DFT results

Sc<sub>2</sub>Cd<sub>3</sub>SnO<sub>8</sub> in #8, +2% uniaxial strain along [001] by r²SCAN -> atomic volume 14.0 Å3/atom
S in #152 by PBE (remark: doubtful: it relaxed to a cell whose proportions differ from the given one's by over 8%) -> atomic volume 32.8 Å3/atom [experiment: S (Fddd): volume 26.15 Å³/atom (293 K, diffraction)]